Q: What does r²SCAN+D3(BJ) give for Ba2In2O5 (space group Ima2) (-1% uniaxial strain along [010])?
A: The mean electron effective mass is 0.28 electron masses.

Task: estimate the DFT-HSE06 result for stannite Cu2HgGeS4 (space group I-42m) (+2% biaxial strain in the (100) plane).
Answer: volume 20.5 Å³ per atom
In experiments on unstrained Cu2HgGeS4 (I-42m), the volume is 19.84 Å³/atom (diffraction).

Task: estimate the SOGGA result for MnIr₂Al₄ (space group R3̄m).
Answer: density of states within about 0.2 eV of the Fermi level 0.319 states/eV per atom, spin polarisation near the Fermi level -18.60 % and largest spin moment on one atom 3.002 μB

Task: estimate the PBEsol+DMFT result for Fe14CoGa (space group Cmmm).
Answer: largest lasting moment of a d shell in the paramagnet 1.875 μB and largest instantaneous moment of a d shell 2.378 μB

Q: What does HSE06+BSE give for SrMg₂Nb₂O₈ (space group R3m)?
A: The binding energy of the lowest direct exciton is 0.939 eV, the energy of the lowest bright exciton is 4.393 eV and the refractive index at 589 nm with excitons is 1.986.

Q: What does rVV10 give for Re₃VS₆Se₂ (space group P3m1)?
A: The volume is 19.0 Å³ per atom.

Task: estimate the DFT-HSE06 result for BaNiPb₂ (space group Cmcm) (+1% [100] uniaxial strain, lateral dimensions fixed).
Answer: computed band gap 0.00 eV

Q: What does DSH give for C₁₈H₁₂Br₄ (space group P1̄) (external pressure of 6 GPa) (remark: doubtful: the k-mesh, or the interpolation on it, may be too coarse)?
A: The computed smallest direct gap is 2.035 eV.